HSEsol gives K₂PdAs₂ in No. 63 a calculated band gap of 1.6 eV.
DFT (r2SCAN) predicts that Ag₂CoSe₂ in No. 72 has a calculated band gap of 0.0 eV.
hybrid DFT (HSE06) gives NaLi₅(CO₃)₃ in No. 144 a calculated band gap of 6.7 eV.
HSEsol gives CuScS2 in I-42d a calculated band gap of 2.2 eV. Experimentally, CuScS2 (P3m1) has a band gap of 2.05 eV (powder, diffuse reflection spectroscopy).
DFT (r2SCAN) predicts that Ni₃P in No. 82 has a calculated band gap of 0.0 eV. Measurements on it find a band gap of 0 eV (a metal, no gap).
hybrid DFT (HSE06) predicts that Cs₂NaLaAs₂ in No. 115 has a calculated band gap of 2.0 eV.
hybrid DFT (HSE06) gives Cs₂LiBi in No. 63 a calculated band gap of 1.1 eV.
r²SCANh gives Cs₂PbMnF₆ in No. 225 a calculated band gap of 4.4 eV.
DFT (r2SCAN) gives NiZr2S4 in C2/m a calculated band gap of 0.0 eV.
DFT (r2SCAN) predicts that NaCuMnS₂ in No. 11 has a calculated band gap of 1.3 eV.
DD-r²SCANH with spin-orbit coupling predicts that Sr₂Sb₂O₂S₃ in No. 13 has a calculated band gap of 2.4 eV. As measured, Sr2Sb2O2S3 (P21/c) has a band gap of 2.44 eV (powder, diffuse reflectance).
GW (G₀W₀@r²SCAN) predicts that Na₂C₂ in No. 12 (start: r²SCAN) has a calculated band gap of 6.8 eV.